{"formula": "NaAsS2", "sg": "P21/c", "xc": "GGA-PBEsol", "unit-cell parameter a [Å]": 5.817, "lattice parameter b [Å]": 11.362, "c-axis length [Å]": 5.507, "unit cell parameter beta [°]": 91.21}
{"formula": "rock-salt IRb", "sg": "Fm-3m, no. 225", "xc": "revTPSS", "unit-cell parameter a [Å]": 7.478, "experiment": "a = 7.34 Å (rock-salt, 298 K, powder X-ray diffraction)"}
{"formula": "Ba3Ho2P4S16", "sg": "Pbcn, no. 60", "xc": "vdW-DF3-opt2", "unit-cell parameter a [Å]": 18.970, "lattice parameter b [Å]": 10.191, "c-axis length [Å]": 12.538, "experiment": "a = 19.088, b = 10.248, c = 12.565 Å (293 K, diffraction, on the paper's own axes)"}
{"formula": "BiIO4", "sg": "Pca2_1, no. 29", "xc": "vdW-DF2", "unit-cell parameter a [Å]": 5.849, "lattice parameter b [Å]": 11.397, "c-axis length [Å]": 5.916, "experiment": "a = 5.658, b = 11.039, c = 5.748 Å (296 K, diffraction, on the paper's own axes)"}
{"formula": "EuGe2-type Ge2Sr", "xc": "GGA-PBE", "unit-cell parameter a [Å]": 4.172, "c-axis length [Å]": 5.176, "experiment": "a = 4.104, c = 5.165 Å (diffraction)"}
{"formula": "NaCl-type AsPr", "xc": "vdW-DF2", "unit-cell parameter a [Å]": 6.243, "experiment": "a = 6 Å (NaCl type (B1))"}
{"formula": "BNaO2", "sg": "R-3c, no. 167", "xc": "LAK", "unit-cell parameter a [Å]": 11.799, "c-axis length [Å]": 6.322, "experiment": "a = 11.925, c = 6.439 Å (X-ray diffraction)"}
{"formula": "CdP4", "sg": "P21/c", "xc": "revTPSS", "unit-cell parameter a [Å]": 5.280, "lattice parameter b [Å]": 5.156, "c-axis length [Å]": 7.627, "unit cell parameter beta [°]": 98.98, "experiment": "a = 5.27, b = 5.19, c = 7.66 Å (X-ray diffraction, on the paper's own axes)"}
{"formula": "HoPt3", "sg": "Pm-3m", "xc": "GGA-PBE", "unit-cell parameter a [Å]": 4.108, "experiment": "a = 4.064 Å (X-ray powder diffraction)"}
{"formula": "Fe2P", "sg": "P-62m", "xc": "RPBE", "unit-cell parameter a [Å]": 5.848, "c-axis length [Å]": 3.450, "experiment": "a = 5.865, c = 3.456 Å (Fe2P type)"}
{"formula": "CsCuZrS3 (cesium copper zirconium sulfide)", "sg": "Cmcm, no. 63", "xc": "revPBE+D3", "unit-cell parameter a [Å]": 3.719, "lattice parameter b [Å]": 15.342, "c-axis length [Å]": 9.708, "experiment": "a = 3.781 Å (single crystal, 293 K, single-crystal X-ray diffraction, on the paper's own axes)"}
{"formula": "monoclinic double perovskite InNbO6Sr2", "xc": "DFT-LDA", "unit-cell parameter a [Å]": 5.646, "lattice parameter b [Å]": 5.708, "c-axis length [Å]": 9.801, "unit cell parameter beta [°]": 125.25, "experiment": "a = 5.735, b = 5.742 Å (neutron powder diffraction, on the paper's own axes)"}